formula	space group	system	lab value	theory	remark	result
silver chromium dioxide	C2/m, #12	(010) plane strained biaxially by +1.5%	-	PBE+U	-	largest spin moment on one atom 2.813 μB
ordered NiS₀.₅Te₀.₅	Cm, #8	-	-	optB88-vdW	-	density of states within about 0.4 eV of the Fermi level 0.758 states/eV per atom; highest zone-centre vibration of the computed cell 425.7 cm⁻¹
Co₂Ag₄K₂O₅	P2₁/c, #14	-	-	PBE+U	-	net magnetic moment 0.0 μB/atom
SiO2	I4/mmm	+0.5% biaxial strain in the (001) plane	unstrained SiO2 (P3221): volume = 12.58 Å³/atom (298 K, diffraction)	Vashishta (force field)	-	volume 18 Å³/atom
NiFeSSe	Pmm2, #25	(001) plane strained biaxially by -2%	-	rev-vdW-DF2	-	density of states within about 0.4 eV of the Fermi level 0.752 states/eV per atom; largest spin moment on one atom 1.844 μB; energy relative to the unstrained cell 5.353 meV/atom; mean in-plane stress, positive in tension -2.300 GPa
zirconium disulphide	Pca2₁, #29	+1.5% axial strain in the [100] direction	-	HSE06@PBE	-	calculated smallest direct gap 2.232 eV
GaInO₃	R3c, #161	-	-	GGA-PBE	-	density 6.733 g/cm³; mean distance to the nearest neighbour 1.998 Å; lattice constant a 5.324 Å; lattice constant c 14.02 Å; mean distance from the Ga site to its 6 nearest neighbours 2.053 Å
MoCaSr₂O₆	Fm3̄m, #225	under 1.5 GPa pressure	-	GGA-PBE	-	lowest optical phonon at the zone centre (negative if imaginary) -182.2 cm⁻¹
V₃Sr₄NaO₁₂	Im3̄m, #229	-	-	PBE+U	-	largest spin moment on one atom 0.000 μB
FeRuBi₂O₆	R3, #146	uniaxially strained by +3.6% along [0001], zero transverse strain	-	GGA-PBEsol	-	net magnetic moment 0.4 μB/atom
Zr4Cr3N7	C2/m	-1% uniaxial strain along [100]	-	GGA-PBEsol	-	density of states within about 0.4 eV of the Fermi level 0.350 states/eV per atom; spin polarisation near the Fermi level -0.92 %; largest spin moment on one atom 2.556 μB; energy relative to the unstrained cell 1.397 meV/atom; uniaxial stress, positive in tension -4.106 GPa
WSO₆	-	2D slab	-	PBE+U	doubtful	density of states within about 0.2 eV of the Fermi level 0.128 states/eV per atom
rocksalt muriate of potash	Fm3̄m, #225	under 4 GPa pressure	KCl (Fm-3m) at ambient pressure: highest zone-centre phonon = 145.4 cm⁻¹	r²SCAN	without LO-TO splitting	highest zone-center phonon frequency 199 cm-1
Fe₂Se₃O₉	P6₃/m, #176	-	-	mBJ	not the ground state	largest spin moment on one atom 4.157 μB
LiOH	P4/nmm	-0.8% uniaxial strain along [110]	-	r²SCAN+D3(BJ)	-	energy relative to the unstrained cell 0.138 meV/atom; uniaxial stress, positive in tension -0.674 GPa
CdMn₅Se	P4/mmm, #123	(001) plane strained biaxially by +1.6%	-	PET-OMat-S (machine-learned potential)	-	volume 16 Å³/atom
monoclinic hafnium(IV) oxide	P2₁/c, #14	-	formation enthalpy = -1113 kJ/mol (monoclinic, 298 K)	r²SCAN	doubtful: it includes the strain energy of another functional's geometry	formation energy -3.9 eV/atom
dilithium sulfide	Fm3̄m, #225	under 4 GPa pressure	-	r²SCAN+rVV10	-	calculated band gap 3.7 eV
MoNbSnSe₆	P3m1, #156	under 8 GPa pressure	-	rev-vdW-DF2	-	density of states within about 0.2 eV of the Fermi level 0.378 states/eV per atom
CsCl-type RuTi	-	-	volume = 14.42 Å³/atom (diffraction)	GGA-PBE	-	volume 15 Å³/atom
CuCo	Cm, #8	-	-	MEAM (force field)	-	lowest optical phonon at the zone centre (negative if imaginary) 131.7 cm⁻¹
YGe₂InTe₅	P3m1, #156	(0001) plane strained biaxially by -3%	-	rev-vdW-DF2	-	strain normal to the (0001) plane 2.366 %
LiBO2	I-42d	-0.5% uniaxial strain along [001]	-	GGA-PBEsol	-	lowest optical phonon at the zone centre (negative if imaginary) 301.4 cm⁻¹; mean electronic relative permittivity 2.969; long-wavelength refractive index (mean over directions) 1.723; birefringence (extraordinary less ordinary index) 0.019
TaS2	-	sheet, on the lattice of HfS2	-	GGA-PBEsol	-	work function 5.3 eV
Zr4TiN5	R-3m	-	-	GGA-PBEsol	-	density of states within about 0.2 eV of the Fermi level 0.344 states/eV per atom
ordered Sn₀.₅Si₀.₅O₂	P2₁, #4	(010) plane strained biaxially by -1.5%	-	rigid-ion Morse (force field)	doubtful: it relaxed to a cell whose proportions differ from the given one's by over 8%	volume 14 Å³/atom
beta-PtO2	Pnnm	+2.4% biaxial strain in the (001) plane	PtO2 (P-3m1): band gap = 1.8 eV (nanostructure, quoted from Jin et al.)	HSE06@PBE	-	calculated band gap 1.5 eV
Sr2HfZrO6	Fm-3m	at 3 GPa	-	GGA-PBEsol	-	volume 14 Å³/atom
fcc metallic silver	-	under 3 GPa pressure	Ag (Fm-3m) at ambient pressure: volume = 16.87 Å³/atom (diffraction)	GGA-PBE	-	volume 17 Å³/atom
Cu₃Pt₂CoFe₂	Pmm2, #25	-	-	EAM (force field)	-	volume 12 Å³/atom
wurtzite zinc monoxide	P6₃mc, #186	(0001) plane strained biaxially by -2.4%	unstrained ZnO (P63mc): volume = 11.90 Å³/atom (298 K, diffraction)	GGA-PBE	-	volume 12 Å³/atom
HMnO₂	P2₁/c, #14	-	HMnO2 (manganite, P21/c): density = 4.3 g/cm³ (specific gravity)	DFT-LDA	-	lattice constant a 5.037 Å; lattice constant b 4.724 Å; lattice constant c 5.038 Å; density 5.332 g/cm³; mean distance to the nearest neighbour 1.370 Å; β of the conventional cell 113.9 °